Computed values

formula  symmetry  case  method  result  measured
Sc5InN6  C2/m  -  MACE-MPA-0 (machine-learned potential)  formation energy per atom -1.59 eV atom⁻¹  -
MnCoSn  #194  -  DFT (PBE)  net magnetic moment μ 1.16 μB/atom  saturation moment per atom 0.7 μB (Ni2In type)
AlB5P6  #8  +1.6% uniaxial strain along [100]  GFN1-xTB (tight binding)  atomic volume 13.6 Å³ per atom  -
3C-SiC  F-43m  -3% biaxial strain in the (110) plane  Vashishta (force field)  atomic volume 10.0 Å³ per atom  unstrained SiC (F-43m): volume 10.35 Å³/atom (diffraction)
SnPtTe4  #10  -2.4% uniaxial strain along [010]  DFT (PBEsol)  unit-cell parameter a 5.472 Å; unit cell dimension b 4.031 Å; unit-cell parameter c 7.289 Å; mass density 8.515 g/cc; mean nearest-neighbour distance 2.756 Å; shortest Te nearest-neighbour distance 2.704 Å  -
B2 NiGa  #221  -  DFT (PBEsol)  density of states within about 0.2 eV of the Fermi energy 0.435 states/eV per atom; average vF 6.902 10⁵ m/s  -
InGa2Sb3  #186  -  DFT (PBE)  formation energy per atom -0.12 eV atom⁻¹  -
ordered Sn0.5Ge0.5O  #36  -  vdW-DF-cx  atomic volume 15.9 Å³ per atom  -